Formula	Symmetry	System	Functional	Remark	Ionisation energy [eV]	expt.
rock salt lead monoselenide (001) surface	-	9.3 Å slab	r²SCAN	-	4.61	-
monoclinic Br$_3$Cd$_3$Cl$_5$Hg	Cm	two-dimensional crystal, 1L nanosheet	PBE+D3(BJ)	-	7.38	-
trigonal GaInSe$_2$	P3m1	two-dimensional crystal, 2L	PBE0@PBE	doubtful	6.49	-
tetragonal Al$_3$As$_2$P (100) surface	I$\bar{4}$m2	8.0 Å slab	revPBE	-	5.37	-
Bi2O2Te	I4/mmm	(101) surface, 7.7 Å film	r²SCAN	-	4.35	-
orthorhombic germanium(II) selenide	-	two-dimensional crystal, 1L nanosheet	RPBE	-	4.63	GeSe (orthorhombic (GeS-type, Pnma)): ionisation energy 5.47 eV (photoemission)
rhombohedral BiSbSeTe$_2$	R3m	two-dimensional crystal, 3L	PBE+D3(BJ)	doubtful	4.94	-
baddeleyite-type titanium(IV) oxide (001) surface	-	7.4 Å slab	GGA-PBEsol	doubtful: the cells may differ in a second way, such as a distortion that only some of them made, so their differences needn't come from the stated change	7.72	TiO2 (P42/mnm): ionisation energy 7.57 eV (single crystal, (001) face, UPS work function plus XPS valence-band edge)
wurtzite indium monoantimonide (11$\bar{2}$0) surface	P6$_3$mc	11.4 Å slab	r²SCAN	-	4.89	InSb (F-43m): ionisation energy 4.77 eV (photothreshold)
monoclinic Br$_4$MnZn	P2/m	two-dimensional crystal, 2L	rev-vdW-DF2	-	6.08	-
cubic indium monobismuthide (InBi)	F$\bar{4}$3m	(110) surface, 14.5 Å slab	r²SCAN	-	4.26	-
trigonal AlN$_2$Sc (11$\bar{2}$0) surface	P3m1	10.0 Å slab	DFT-LDA	-	4.59	-
Al2GeSiO7	Cm	(010) surface, 3.9 Å film	GGA-PBE	-	5.69	-
hexagonal plumbous iodide (PbI$_2$)	P6$_3$mc	two-dimensional crystal, 3L	PBE+D3(BJ)	-	6.18	-
PtSnTe$_4$	-	film with its surfaces parallel to the (110) planes, approximately 11 Å thick, {100} in cubic notation, with zirconium replacing the outermost platinum	GGA-PBEsol	-	4.89	-
monoclinic MoSSe	Cm	two-dimensional crystal, 1L nanosheet	PBE+D3(BJ)	doubtful	5.43	-
orthorhombic Cd$_2$S$_2$SeZn (010) surface	Imm2	12.2 Å slab	GGA-PBE	-	5.70	-
matlockite-type BrFSr (100) surface	-	4.2 Å slab	PBE0@PBE	-	8.33	-
trigonal Br$_2$KTl (11$\bar{2}$0) surface	P$\bar{3}$m1	6.8 Å slab	GGA-PBEsol	-	5.41	-
rock salt calcium monotelluride (001) surface	Fm$\bar{3}$m	18.9 Å slab	PBEsol+D3(BJ)	-	4.62	-
monoclinic GeO$_4$Si (001) surface	P2$_1$/c	9.4 Å slab	HSE06@PBE	-	8.54	-
SnSiO4	C2221	(110) surface, 10.2 Å film	GGA-PBEsol	-	8.38	-
monoclinic Cd$_3$MgS$_2$Se$_2$ (010) surface	Cm	8.4 Å slab	GGA-PBE	-	6.02	-
monoclinic GaIn$_3$Se$_4$	Pm	two-dimensional crystal, 2L	HSE	doubtful	6.12	-